Simulation summary

## La2NiMnO6 (space group P-62c), transition: Néel
HSE06 fit to orders results
mean-field Néel temperature by the fit to orders in HSE06: 391 K
Curie-Weiss temperature by the fit to orders in HSE06: 85 K
magnon bandwidth by the fit to orders in HSE06: 130 meV
magnon speed by the fit to orders in HSE06: 13.4 km/s
lab value: La2NiMnO6 (double perovskite): Curie-Weiss temperature = 274 K (ceramic, Curie-Weiss fit)

## Ni3O4 (space group Cmmm), transition: Néel
HSE06 fit to orders results
mean-field Néel temperature by the fit to orders in HSE06: 379 K
Curie-Weiss temperature by the fit to orders in HSE06: -393 K
magnon bandwidth by the fit to orders in HSE06: 103 meV
magnon speed by the fit to orders in HSE06: 37.5 km/s

## Cs4MnFe3O8 (space group P2_12_12), transition: Néel
HSE06 fit to orders results
mean-field Néel temperature by the fit to orders in HSE06: 992 K
Curie-Weiss temperature by the fit to orders in HSE06: -1083 K
magnon bandwidth by the fit to orders in HSE06: 112 meV
magnon speed by the fit to orders in HSE06: 32.4 km/s

## Cs2Fe2HfO3(PO4)2 (space group R32), transition: Néel
HSE06 fit to orders results
mean-field Néel temperature by the fit to orders in HSE06: 1277 K
Curie-Weiss temperature by the fit to orders in HSE06: -1320 K
magnon bandwidth by the fit to orders in HSE06: 131 meV
magnon speed by the fit to orders in HSE06: 44.8 km/s

## Sr2ReO4 (space group I4/mmm), transition: Néel
HSE06 fit to orders results
mean-field Néel temperature by the fit to orders in HSE06: 1576 K
Curie-Weiss temperature by the fit to orders in HSE06: -1863 K
magnon bandwidth by the fit to orders in HSE06: 285 meV
magnon speed by the fit to orders in HSE06: 111.0 km/s

## CrTeI (space group P2_1/m), transition: Néel
HSE06 fit to orders results
mean-field Néel temperature by the fit to orders in HSE06: 538 K
Curie-Weiss temperature by the fit to orders in HSE06: 505 K
magnon bandwidth by the fit to orders in HSE06: 145 meV
magnon speed by the fit to orders in HSE06: 5.2 km/s

## alpha-MnTe (space group P6_3/mmc), transition: Néel
HSE06 fit to orders results
mean-field Néel temperature by the fit to orders in HSE06: 515 K
Curie-Weiss temperature by the fit to orders in HSE06: -578 K
magnon bandwidth by the fit to orders in HSE06: 55 meV
magnon speed by the fit to orders in HSE06: 24.7 km/s
lab value: Curie-Weiss temperature = -690 K (hexagonal, polycrystal, magnetic susceptibility)

## Fe3O3(OH)3·H2O (space group P2_1), transition: Néel
HSE06 fit to orders results
mean-field Néel temperature by the fit to orders in HSE06: 652 K
Curie-Weiss temperature by the fit to orders in HSE06: -696 K
magnon bandwidth by the fit to orders in HSE06: 76 meV
magnon speed by the fit to orders in HSE06: 21.3 km/s

## Ga2IrO6 (space group P321), transition: Néel
HSE06 fit to orders results
mean-field Néel temperature by the fit to orders in HSE06: 169 K
Curie-Weiss temperature by the fit to orders in HSE06: -127 K
magnon bandwidth by the fit to orders in HSE06: 30 meV
magnon speed by the fit to orders in HSE06: 5.5 km/s

## R-phase BiFeO3, transition: Néel
HSE06 fit to orders results
mean-field Néel temperature by the fit to orders in HSE06: 717 K
Curie-Weiss temperature by the fit to orders in HSE06: -805 K
magnon bandwidth by the fit to orders in HSE06: 75 meV
magnon speed by the fit to orders in HSE06: 26.2 km/s
lab value: highest magnon energy = 72.5 meV (at 5 K, by inelastic neutron scattering, on co-aligned single crystals)

## MnO (space group I-4m2), transition: Néel
HSE06 fit to orders results
mean-field Néel temperature by the fit to orders in HSE06: 466 K
Curie-Weiss temperature by the fit to orders in HSE06: -1264 K
magnon bandwidth by the fit to orders in HSE06: 86 meV
magnon speed by the fit to orders in HSE06: 29.8 km/s
lab value: MnO (fcc, Fm-3m): Curie-Weiss temperature = -610 K

## TaMoO4 (space group I4_1md), transition: Néel
HSE06 fit to orders results
mean-field Néel temperature by the fit to orders in HSE06: 89 K
Curie-Weiss temperature by the fit to orders in HSE06: -211 K
magnon bandwidth by the fit to orders in HSE06: 21 meV

## NaCu2O2 (space group C2/m), transition: Néel
HSE06 fit to orders results
mean-field Néel temperature by the fit to orders in HSE06: 45 K
Curie-Weiss temperature by the fit to orders in HSE06: 40 K
magnon bandwidth by the fit to orders in HSE06: 45 meV
magnon speed by the fit to orders in HSE06: 2.3 km/s

## CrMoO3 (space group R-3), transition: Néel
HSE06 fit to orders results
mean-field Néel temperature by the fit to orders in HSE06: 2266 K
Curie-Weiss temperature by the fit to orders in HSE06: -1426 K
magnon bandwidth by the fit to orders in HSE06: 419 meV
magnon speed by the fit to orders in HSE06: 35.5 km/s